ordered In₀.₅Al₀.₅N [P3m1], at 7.5 GPa
functional: PET-OMAD-S (machine-learned potential)
volume: 12.4 Å³/atom

Sc3Y2GaN6 [P-6m2]
functional: GAM
remark: doubtful: it includes the strain energy of another functional's geometry
formation energy: -0.87 eV/atom

Ni₃In [P6₃/mmc]
functional: vdW-DF
density of states within about 0.2 eV of the Fermi level: 1.409 states/eV per atom
largest spin moment on one atom: 0.000 μB

SnPt₂Se₆ [P-3m1]
functional: r2SCAN+D3(BJ)+SOC
density of states within about 0.2 eV of the Fermi level: 0.085 states/eV per atom

WC-type MoP, -2% biaxial strain in the (11-20) plane
functional: GGA-PBEsol
phonon-limited resistivity at 300 K: 9.7 μΩ cm

CaSnAs2O8 [C2/m]
functional: r²SCAN
lowest optical phonon at the zone centre (negative if imaginary): 32.22 cm⁻¹

Ba₂SrCaS₄ [P2/m]
functional: r²SCAN
remark: without LO-TO splitting
highest zone-center phonon frequency: 252 cm-1

LiZnPO₄ [I-4]
functional: HSE
volume: 12.0 Å³/atom
measured: LiZnPO4 (Cc): volume = 12.02 Å³/atom (diffraction)